Calculated properties

With HSE, we obtain for BaPb2MgF8 (space group P4mm) a volume of 15 Å³ per atom.

With GGA-PBE, we obtain for Hf4Ni7Ga4 (space group #215) a volume of 15 Å³ per atom.

Calculations on CrBrCl (space group #8) with r²SCAN+rVV10 yield a volume of 24 Å³ per atom.

Calculations on LiVO2F2 (space group I41md) with r²SCAN+rVV10 yield a volume of 10 Å³ per atom.

With r²SCAN, we obtain for Li2PtO2 (space group #71) (spin polarisation off) a volume of 10 Å³ per atom.

Calculations on RbSnBi (space group #62) with GGA-PBE yield a volume of 43 Å³ per atom.

With r²SCAN, we obtain for SrB2O3F2 (space group #14) a volume of 10 Å³ per atom.

With r²SCAN, we obtain for RuVTe (space group #216) a volume of 18 Å³ per atom.

With r²SCAN+U, we obtain for Sr3VO5 (space group #123) a volume of 14 Å³ per atom.

With GGA-PBE, we obtain for Ni2SiP2 (space group #137) a volume of 15 Å³ per atom.

Calculations on La2MgPdO6 (space group #14) with GGA-PBE yield a volume of 13 Å³ per atom.

Calculations on CsK2Au3As2 (space group #166) with r²SCAN+rVV10 yield a volume of 28 Å³ per atom.

With GGA-PBE, we obtain for Mn3FeSb4 (space group #164) a volume of 19 Å³ per atom.

Calculations on K2NaAlH5 (space group #38) with r²SCAN yield a volume of 15 Å³ per atom.

Calculations on Pb2FeF6 (space group #64) with r²SCAN+U yield a volume of 14 Å³ per atom.

With r²SCAN+rVV10, we obtain for beta-zirconium nitride bromide a volume of 19 Å³ per atom. Measurements on ZrNBr (Pmmn) find a volume of 21.37 Å³/atom (diffraction).